DFT results

| Formula | Space group | Case | Theory | Remark | Result | observed |
|---|---|---|---|---|---|---|
| ZnB2C8N8 | - | 2D slab | hybrid DFT (HSE06) | - | CBM depth below vacuum 3.91 eV | - |
| Li6Be3Si2Ge | Imm2, No. 44 | - | hybrid DFT (HSE06) | - | mean atomic volume 11.8 A^3/atom | - |
| MgZn5O6 | P2 | neutral Zn vacancy (site 2 of 3), 24-atom cell, from the pure elements | DFT (PBEsol) | doubtful: it relaxed to a cell whose proportions differ from the given one's by over 8% | formation energy 5.61 eV | - |
| ZrTiPdIn | P4mm | neutral In vacancy, 32-atom cell | DFT (r2SCAN) | - | electronic density of states near the Fermi level (within about 0.4 eV) 1.087 states/eV per atom | - |
| intermetallic Sc4Au2AgGa | R-3m, No. 166 | - | DFT (r2SCAN) | - | E_form -0.69 eV/atom | - |
| Cu2InGaSe4 (copper indium gallium selenide) | I-4, No. 82 | - | PET-MAD-S 1.6 (machine-learned potential) | - | incompressibility 26 GPa | - |
| scheelite-type BaWO4 | I41/a | Ag substituting for W, 1 in 4 | r²SCAN+rVV10 | - | theoretical maximum bandgap in the neighbourhood of the Fermi energy 1.893 eV; theoretical E_LUMO − E_HOMO 0.502 eV | - |
| intermetallic La2RuPd | Fm-3m, No. 225 | neutral Ru on the La site (Ru_La), 32-atom supercell, referenced to the pure elements | PET-OMAD-S (machine-learned potential) | - | formation energy 2.78 eV | - |
| Sc2TaC2 (scandium tantalum carbide) | C2/c, No. 15 | - | DFT (PBEsol) | - | E_form -0.66 eV/atom | - |
| CsKNa10As4 (cesium potassium sodium arsenide) | C2/m, No. 12 | - | DFT (PBEsol) | - | mean atomic volume 31.6 A^3/atom | - |
| Nb2CN(100) surface | Imm2, No. 44 | d_slab = 8.9 Å | DFT (r2SCAN) | - | mean nearest-neighbor separation 2.144 angstrom; film thickness (nucleus to nucleus) 7.290 angstrom; shortest interatomic contact 2.007 angstrom | - |
| Mg2PtAg3O6 (magnesium platinum silver oxide) | C2/m, No. 12 | (010)-oriented surface, d_slab = 13.8 Å | DFT (PBEsol) | - | electronic density of states near the Fermi level (within about 0.2 eV) 0.559 states/eV per atom | - |
| high-pressure orthorhombic FeP4(010) surface | - | d_slab = 10.1 Å | hybrid DFT (HSE06) | doubtful: it includes the strain energy of another functional's geometry | surface formation energy 1.84 J m-2 | - |
| Hf4MoPd3 | P4/mmm | - | PET-OMAD-S (machine-learned potential) | without LO-TO splitting | highest-frequency Γ mode without LO–TO splitting 199 cm⁻¹ | - |
| beta-TcCl3 | - | 2D slab, 2 monolayers | DFT (r2SCAN) | - | electron work function 5.59 eV | - |
| PbGe2Br6 | C2/m, No. 12 | 2D slab, 1L nanosheet | r²SCAN+rVV10 | - | cleaving energy 0.19 J m-2 | - |
| CoC4N6 | Pnnm, No. 58 | - | DFT (r2SCAN) | - | largest on-site spin moment 0.900 μ_B | ordered moment = 2.67 μB (for Co, neutron powder diffraction) |
| intermetallic FeCo7(11-20) surface | P-6m2, No. 187 | d_slab = 3.7 Å | PBEsol+DMFT | - | theoretical E_gap 0.00 eV | - |
| A15 V3Pd | - | - | DFT (PBEsol) | - | electronic density of states near the Fermi level (within about 0.4 eV) 1.337 states/eV per atom | - |
| In4Ga4SSe7 | Cm | Sn substituting for Ga (site 1 of 4), 1 in 8 | rVV10 | doubtful | cell spin magnetic moment 0.115 μ_B; largest on-site spin moment 0.014 μ_B | - |
| Ta2W2Mo | R-3m | - | hybrid DFT (HSE06) | - | electronic density of states near the Fermi level (within about 0.2 eV) 0.467 states/eV per atom | - |
| D03 Fe3Al | - | - | r²SCAN+rVV10 | - | electronic density of states near the Fermi level (within about 0.4 eV) 0.760 states/eV per atom; spin polarisation near the Fermi level -54.88 %; largest on-site spin moment 2.652 μ_B | ordered moment = 1.46 μB (for Fe, Fe II site, average) |
| HgGe2S2 | R-3m | - | DFT (PBEsol) | - | wavenumber of the lowest-lying optical phonon at the Brillouin zone centre (negative if imaginary) 14.10 cm⁻¹ | - |
| MgCdZn3Te5 (magnesium cadmium zinc telluride) | - | slab cut parallel to the (010) plane, film thickness ~9 Å, plane indexed on the ordered lattice, S replacing the outermost Te atoms | HISS | - | CBM depth below vacuum 3.48 eV | - |
| LiPdH | P4/mmm | (110) surface, 21.4 Å film | r²SCAN+SOC | - | electronic density of states near the Fermi level (within about 0.2 eV) 0.130 states/eV per atom | - |
| Sb6S2Te7 | C2/m, No. 12 | P dopant on a Te site (P_Te) (site 2 of 4), on 1 of 21 sublattice sites | r²SCAN+D3(BJ) | doubtful: the cells may differ in a second way, such as a distortion that only some of them made, so their differences needn't come from the stated change | substitution energy E_sub 0.91 eV | - |
| intermetallic MnPt2Ag | P2/m, No. 10 | Cu dopant on a Pt site (Cu_Pt), on 1 of 16 sublattice sites | DFT (PBEsol) | - | electronic density of states near the Fermi level (within about 0.4 eV) 0.655 states/eV per atom; cell spin magnetic moment 0.000 μ_B; largest on-site spin moment 3.401 μ_B | - |
| intermetallic SrPd2In | P63/mmc, No. 194 | neutral vacant Sr site (Va_Sr), 32-atom supercell, referenced to the pure elements | hybrid DFT (HSE06) | doubtful: it includes the strain energy of another functional's geometry | formation energy 3.41 eV | - |
| MnPSe4 | C2/m, No. 12 | 2D slab, 2 monolayers | GAM | - | theoretical E_gap 0.00 eV | - |
| Y4Hf3O12 (yttrium hafnium oxide) | P-1, No. 2 | - | DFT (r2SCAN) | - | D_calc 7.239 g/cm^3; mean nearest-neighbor separation 2.099 angstrom; unit-cell parameter a 6.280 angstrom; lattice parameter b 6.330 angstrom; lattice parameter c 6.541 angstrom; average distance from Hf to its 6 nearest neighbors 2.095 angstrom | - |
| intermetallic YScPd2(110) surface | P4/mmm, No. 123 | d_slab = 4.7 Å | DFT (PBEsol) | doubtful | electronic density of states near the Fermi level (within about 0.2 eV) 0.826 states/eV per atom | - |
| intermetallic Hf8Mo3WPb4 | I4/mmm, No. 139 | - | DFT (r2SCAN) | - | D_calc 13.94 g/cm^3; mean nearest-neighbor separation 2.943 angstrom; unit-cell parameter a 7.062 angstrom; lattice parameter c 13.03 angstrom; average distance from Mo to its 8 nearest neighbors 2.905 angstrom; average distance from W to its 8 nearest neighbors 2.903 angstrom | - |